r2SCAN meta-GGA run on VRu₂Os₃ (P6̄2m) finished: average vacancy-set energy = 2.79 eV
r2SCAN meta-GGA run on MnTi₂N₃ (Cm) (remark: the magnetic order is undecided) finished: maximum on-site magnetic moment = 3.37 μ_B, saturation magnetisation μ_0M_s = 0.00 T, absolute spin polarisation at the Fermi level = 0.00 %
r2SCAN meta-GGA run on (101̄1) Sc₃V₁₃C₁₄ surface (R32) finished: specific surface energy = 1.59 J/m2
r2SCAN meta-GGA run on Co₈Ir₁₅Zn₉ (P3m1) finished: E_f = -0.09 eV/atom
r2SCAN meta-GGA run on germanium disulphide (P3̄m1) finished: E_f = -0.26 eV/atom [measured: GeS2 (P21/c): formation enthalpy = -125 kJ/mol (at 298 K, by fluorine bomb calorimetry)]
rev-vdW-DF2 run on L-antimony(III) oxide fluoride finished: density ρ = 4.97 g cm⁻³
G0W0@r2SCAN run on WSeS (P-3m1) finished: computed G₀W₀ gap = 0.99 eV [measured: WSeS (P3m1): optical gap = 1.89 eV (film, 1 layer, 4 K, reflectance contrast and photoluminescence)]
r2SCAN+rVV10 run on CsPd₁₀Sn₂Te₄ (P4/mmm) finished: E_f = -0.53 eV/atom
r2SCAN meta-GGA run on Ba₄Sr₂Hf₄Nb₄O₁₉ (I4/mmm) finished: E_f = -3.28 eV/atom
r2SCAN meta-GGA run on Hf₂Al₃C₄ (P6₃/mmc) finished: elastic shear modulus = 169 GPa, E = 398 GPa
r2SCAN meta-GGA run on (221) Cu3Au-type Mn₃Ge surface finished: specific surface energy = 1.49 J/m2
RPBE run on (100) Ti₃TaC₄ surface (Pm3̄m), slab: large finished: RPBE adsorption energy of OH = -0.10 eV